Computed values

With hybrid DFT (HSE06), we obtain for Hf₂N₂Se [Immm, no. 71] an enthalpy of formation of -1.8 eV atom⁻¹.
Calculations on La₂O₆RhY [P2₁/c, no. 14] with r2SCAN+rVV10 yield an enthalpy of formation of -3.1 eV atom⁻¹.
With r2SCANh, we obtain for O₄SeTe [Ima2, no. 46] a calculated bandgap energy of 4.2 eV.
Calculations on As₄HfNi₄ [I4₁/amd, no. 141] with PET-OMat, harmonic, on a structure that the potential relaxed and DFT didn't yield a frequency of the softest zone-centre optic mode with a machine-learning interatomic potential (negative when imaginary) of 55 cm-1, a MLIP highest zone-center phonon frequency without the non-analytical correction of 310 cm-1, a lowest phonon frequency at cell-doubling wavevectors from a machine-learning potential (negative if imaginary) of 38 cm-1, a largest imaginary phonon frequency from a machine-learning potential (given as negative, 0 if none) of 0 cm-1, a highest phonon frequency from a machine-learned interatomic potential of 310 cm-1 and an average phonon frequency from a machine-learning interatomic potential of 164 cm-1.
With DFT (r2SCAN), we obtain for BaIrMnO₆ [P3̄1c, no. 163] a volume per atom of 14 Å^3/atom.
With r2SCAN+rVV10, we obtain for AlHf₆P₂ [I222, no. 23] a mass per unit volume of 11.76 g cm⁻³, a signed distance to the hull of all other phases (positive above) of -4 meV per atom, a cohesion energy of 6.54 eV atom⁻¹ and a total density of states (TDOS) at EF of 0.27 per eV per atom.
With DFT (r2SCAN), we obtain for KTe₂Ti [P2/c, no. 13] a mass per unit volume of 4.68 g cm⁻³ and a cohesion energy of 3.55 eV atom⁻¹.
With DFT (r2SCAN), we obtain for Ba3Zn3N4 [C2/m] a mass per unit volume of 4.64 g cm⁻³, a signed distance to the hull of all other phases (positive above) of 169 meV per atom and a cohesion energy of 3.34 eV atom⁻¹.
Calculations on the (101) surface of Fe13Si2 [P-1] with DFT (r2SCAN) yield a WF of 4.0 eV.
With hybrid DFT (HSE06), we obtain for dinickel boride [P6₂22, no. 180] a K_HSE06 of 274 GPa, a HSE06 shear modulus G of 98 GPa and a HSE06 Young's modulus of 262 GPa. In experiments on Ni2B (I4/mcm), the bulk modulus is 236.8 GPa (powder, high-pressure X-ray diffraction).
Calculations on cubic antiperovskite manganese copper nitride with DFT (r2SCAN) yield a μ₀M (noncollinearity allowed) of 1.22 T and an energy gain of the most stable spin configuration, collinear or otherwise, over ferromagnetic alignment of 45 meV per magnetic atom.
With DFT (r2SCAN), we obtain for Ti2Zn3Sn [Cmcm] a volume per atom of 16 Å^3/atom.
Calculations on Mg2VO3 [P-3m1] with r2SCANh yield a max. atomic moment of 2.16 μB, a magnetisation μ0M of 0.00 T and an energy gain of the FM state over the most stable alternative spin configuration of -299 meV per magnetic atom.
With r2SCAN+DMFT on the frontier bands at 600 K, paramagnetic, we obtain for CoMg₂O₄ [P4₁22, no. 91] (bands: r2scan, kelvin: 600) a long-lived local moment along one axis from paramagnetic DMFT on the frontier bands of 1 μB.
With r2SCAN+rVV10, we obtain for BiTi2O6 [P21212] a net magnetic moment μ of 0.0 μB/atom.
With DFT (r2SCAN), we obtain for BaH₆MnRu [P6₃mc, no. 186] a maximum altermagnetic splitting ΔE_max of 0.04 eV, a mean altermagnetic band splitting of 0.004 eV and an E(lowest non-altermagnetic order) − E(lowest altermagnetic order) of 1.7 meV per magnetic atom.